compound; space group; system; method; remark; result; measured
MgCd₂ZnTe₄; R3m; -; r2SCAN+SOC; -; E_f -0.67 eV atom⁻¹; -
Zr₂VWCo₂Si₄; C222; -; DFT-PBEsol; -; net spin moment 0.29 μB/atom; -
Sn₃SiCGe₃; Amm2; -; DFT-HSE06; -; E_f 0.52 eV atom⁻¹; -
RaPdBr6; R-3m; -; PBE0-1/3; -; calculated minimum direct band gap 2.449 eV; -
FeCN₂; P-6m2; -; optPBE-vdW; -; "DOS within ~0.4 eV of EF 0.513 states/eV per atom; largest on-site spin moment 3.372 μ_B"; -
V3Cr; Fm-3m; on the lattice of V3Mo; r2SCAN+SOC; doubtful: the run may have ended in a false, metastable or unconverged electronic or spin state; net spin moment 0.36 μB/atom; -
VRhSb; F-43m; pressure: 7.5 GPa; MACE-MPA-0 (machine-learned potential); -; lowest zone-center optical phonon frequency (negative if imaginary) 165.0 cm-1; -
Li2PtIn; F-43m; -; DFT-PBEsol; -; electron-phonon resistivity at 300 K 8.9 μΩ cm; -
Ba₂Bi₃; Immm; +2% (001) biaxial strain; DFT (LDA); -; DOS within ~0.2 eV of EF 0.519 states/eV per atom; -
YScZn₂; P4/mmm; -; DFT-PBEsol; -; electron-phonon resistivity at 300 K 52.3 μΩ cm; -
Ti2Nb2C3N; Cmmm; -; BEEF-vdW; -; DOS within ~0.2 eV of EF 0.344 states/eV per atom; -
Cs₂AgPbF₆; Fm-3m; -; SevenNet-l3i5 (machine-learned potential); -; "vL (polycrystal) 3.327 km/s; transverse sound velocity vt of the polycrystalline aggregate 1.432 km/s; Debye temperature (elastic) 175.3 K"; -
Ag₅AuCu₂; I4/mmm; -; DFT-PBEsol; -; "DOS within ~0.2 eV of EF 0.278 states/eV per atom; Hill shear modulus 43.21 GPa; aggregate Young's modulus Y (VRH) 117.1 GPa; second-order elastic constant C11 210.3 GPa; second-order elastic constant C12 76.62 GPa; second-order elastic constant C13 117.7 GPa"; -
SiGe; R-3m; +1% (11-20) biaxial strain; PET-OMat-S (machine-learned potential); without LO-TO splitting; highest Γ-point phonon frequency 468 cm-1; Si0.5Ge0.5 (diamond-type random alloy, Fd-3m): highest zone-centre phonon 490 cm⁻¹ (film, 300 K, Raman scattering)
Sc₃ZrAs₂; P-4m2; -; DFT-r2SCAN; -; "phonon-induced electrical resistivity parallel to the basal plane at 300 K 38.17 μΩ cm; ρc (phonon-limited, 300 K) 115.3 μΩ cm; electron-phonon coupling parameter 0.353; electron mean free path at 300 K 4.047 nm"; -
Ba2LaTaO6; R-3; +2.4% uniaxial strain along [1-100]; DFT-PBEsol; doubtful: a reported test of magnetic order or of stability may not show what is said of it; strain energy per atom 1.828 meV per atom; -
TiTaRe₂Mo₄; R-3m; -; WC; doubtful: it includes the strain energy of another functional's geometry; E_f -0.19 eV atom⁻¹; -
tetragonal MnN; -; +0.8% (001) biaxial strain; WC; -; "DOS within ~0.4 eV of EF 0.439 states/eV per atom; largest on-site spin moment 3.093 μ_B"; unstrained MnN (theta-MnN, tetragonally distorted NaCl type, I4/mmm): ordered moment 3.3 μB (for Mn, 300 K, neutron powder diffraction)
Nb2Ni4Al3Ge3; I4/mmm; at 10 GPa; DFT-HSE06; -; mean atomic volume 12.7 Å3/atom; -
Nb₂MnVPt₄; Cmmm; -; DFT-HSE06; -; calculated energy band gap 0.00 eV; -
Nb2Ru; I4/mcm; -; DFT-HSE06; -; bulk modulus K 213 GPa; -
Pb₃SnS₃Se; R3m; -; DFT-HSE06; -; mean atomic volume 26.7 Å3/atom; -
ZrTiNb₄Mo₆; C2/m; -; r2SCAN+SOC; -; DOS within ~0.4 eV of EF 0.966 states/eV per atom; -
LiVOsSn; F-43m; -; DFT-HSE06; doubtful: it includes the strain energy of another functional's geometry; E_f -0.31 eV atom⁻¹; -
MgTl₂SiTe₄; I-42m; uniaxially strained by -1.5% along [100]; DFT-HSE06; -; mean atomic volume 32.1 Å3/atom; -
TiIr2Au; P4/mmm; -; r2SCAN+SOC; -; "DOS within ~0.2 eV of EF 0.671 states/eV per atom; average Fermi velocity 3.480 10⁵ m/s"; -
SrCaRh2Zn; Imm2; -; AM05; -; calculated energy band gap 0.00 eV; -
B₂NAs; P-4m2; uniaxially strained by +0.8% along [001]; DFT-PBEsol; without LO-TO splitting; highest Γ-point phonon frequency 832 cm-1; -
BaS₃; Aea2; uniaxially strained by -1.2% along [010]; OFR2; -; mean atomic volume 27.3 Å3/atom; unstrained BaS3 (P21212): volume 24.16 Å³/atom (diffraction)
WPt₃; Pm-3m; with the lattice vectors of WNi₃; HISS; -; lowest zone-center optical phonon frequency (negative if imaginary) 202.4 cm-1; -
GaAlSb₂S₆; R3m; -; DFT (LDA); -; calculated energy band gap 0.16 eV; -
K₂NaRhH₆; P-3m1; -; DFT-r2SCAN; -; "average ε∞ 2.674; n_avg (long-wavelength limit, mean over directions) 1.635; double refraction (ne − no) -0.029"; -